[r²SCAN+rVV10] trigonal Mo4S7Te (P3m1, #156), Fe-on-Mo substitution (FeMo) (site 4 of 4), substitution level 1/12: net spin magnetic moment per cell = 2.001 μ_B, maximum spin magnetic moment on a single atom = 2.567 μ_B
[r²SCAN-L] Rb2Ag2ZrS2Se2 (C2), La substituting for Zr, 1 in 4 (remark: doubtful: it includes the strain energy of another functional's geometry): ΔE_sub = 1.44 eV
[rMS-RPBEl] trigonal Co2GaGe2(0001) (P-3m1, #164), 18.9 Å thick film: density of states within about 0.2 eV of the Fermi energy = 0.379 states/eV per atom
[HSE12] orthorhombic Cs2NiPo2(010) (Immm, #71), 4.2 Å thick film (remark: doubtful: the gap is so narrow that the bands may be crossed or inverted): calculated direct band gap = 0.138 eV
[r2SCAN] hexagonal KCrO2 (P63/mmc, #194) (remark: not the ground state): volume per atom = 12.0 A^3/atom [experiment: KCrO2 (R-3m): volume 11.97 Å³/atom (diffraction)]
[r²SCAN+SOC] CdCl2-type CoCl2, two-dimensional crystal, N = 3 layers: net spin moment = 1.00 μ_B/atom
[HSE06] Sr2AuP (R3m): second-order elastic constant C44 = 12.93 GPa, νH = 0.279, longitudinal sound velocity vl (polycrystalline) = 3.138 km/s, vt (polycrystal) = 1.739 km/s, θD from the mean sound velocity = 180.8 K
[PBEsol] tetragonal MgZr4Zn (P4/mmm, #123), Sc-on-Zr substitution (ScZr) (next to 4 Mg and 8 Zr), substitution level 1/16: density of states within about 0.4 eV of the Fermi energy = 0.937 states/eV per atom